Calculated properties

Ir3Si4 in R-3m / r²SCAN / E_f: -0.57 eV atom⁻¹
Na2PbZn2S4 in C2/m / HSE06 / E_f: -0.87 eV atom⁻¹
tetragonal AgPbTeF in P4/nmm / BEEF-vdW / E_f: -1.05 eV atom⁻¹
trigonal Ni₂In₃ in P-3m1 / MS1 (remark: doubtful: it includes the strain energy of another functional's geometry) / E_f: -0.20 eV atom⁻¹ [experiment: formation enthalpy -103.6 kJ/mol (298.15 K, experimental value quoted from Schmid)]
Ba7Y3O2 in Cmmm / SCAN+rVV10 (remark: doubtful: it includes the strain energy of another functional's geometry) / E_f: -0.69 eV atom⁻¹
tetragonal Cs₂CoH₄ in I4/mmm / HSE06 (remark: doubtful: it includes the strain energy of another functional's geometry) / E_f: -0.19 eV atom⁻¹
orthorhombic VRuCoSi₃ in Pmm2 / MACE-MPA-0 (machine-learned potential) / E_f: -0.34 eV atom⁻¹
tetragonal Fe₂NiZnN in P4/mmm / PET-OMat-S (machine-learned potential) / E_f: -0.16 eV atom⁻¹
monoclinic Mg₈TiSi₃S₁₆ in Pm / PBEsol / E_f: -1.21 eV atom⁻¹
monoclinic ordered SrHgIn₀.₅Ga₂.₅ in C2 / LDA (remark: doubtful: it includes the strain energy of another functional's geometry) / E_f: -0.44 eV atom⁻¹
Cu7Si2 in P-3m1 / BEEF-vdW / E_f: 0.00 eV atom⁻¹
trigonal Pb₂SnS₂Te in P3m1 / PET-MAD-S 1.6 (machine-learned potential) / E_f: -0.54 eV atom⁻¹
tetragonal In₄GeP₂Te in I-42m / LDA / E_f: -0.13 eV atom⁻¹
trigonal NiCu₃InBi in P3m1 / r²SCAN / E_f: 0.15 eV atom⁻¹
cubic NbMnRhAl in F-43m / r2SCAN+rVV10 / E_f: -0.50 eV atom⁻¹
rhombohedral Hg₄SrAs₂ in R-3m / mBEEF / E_f: -0.21 eV atom⁻¹
CuAl2-type AgIn₂ / LDA (remark: doubtful: it includes the strain energy of another functional's geometry) / E_f: -0.05 eV atom⁻¹
trigonal TiAg₄Cu₅ in P3m1 / PET-OMat-S (machine-learned potential) / E_f: 0.10 eV atom⁻¹
tetragonal SmAu₂Ge₂ in I4/mmm / PBEsol / E_f: -0.57 eV atom⁻¹
trigonal VMo₂TaTe₈ in P3m1 / r2SCAN+rVV10 / E_f: -0.35 eV atom⁻¹
cubic Mn₃As in Pm-3n / LDA (remark: doubtful: it includes the strain energy of another functional's geometry) / E_f: 0.02 eV atom⁻¹
orthorhombic LaIrPb₂ in Cmcm / LDA (remark: doubtful: it includes the strain energy of another functional's geometry) / E_f: -0.30 eV atom⁻¹
Co3PdPtNi3 in Fmmm / PBEsol / E_f: 0.00 eV atom⁻¹
MnAg2 in Pnma / PBEsol / E_f: 0.25 eV atom⁻¹
monoclinic ordered Hf₀.₅Ti₀.₅NbSi₄ in P2 / PBEsol / E_f: -0.64 eV atom⁻¹
rhombohedral ordered In₀.₂Ga₀.₂Al₀.₆Sb in R3m, R3m order with 21% unlike pairs / PBEsol / E_f: -0.09 eV atom⁻¹
monoclinic ordered MgGe₀.₅Sn₁.₅O₃ in Cm / MACE-MPA-0 (machine-learned potential) (remark: doubtful: it relaxed to a cell whose proportions differ from the given one's by over 8%) / E_f: -1.74 eV atom⁻¹
NbRh2Zn in Fm-3m / RPA@r2SCAN / E_f: -0.51 eV atom⁻¹
orthorhombic ordered Sr₂Si₀.₅Ge₀.₅O₄ in Cmmm / PBEsol / E_f: -2.77 eV atom⁻¹
tetragonal Nb₃Cr in P4/mmm / SevenNet-l3i5 (machine-learned potential) / E_f: 0.07 eV atom⁻¹
trigonal ordered ZrS₀.₅Se₁.₂₅Te₀.₂₅ in P3m1 / PET-OMat-S (machine-learned potential) (remark: doubtful: it includes the strain energy of another functional's geometry) / E_f: -1.34 eV atom⁻¹
orthorhombic TaVB₄ in Pmma / SG4 / E_f: -0.76 eV atom⁻¹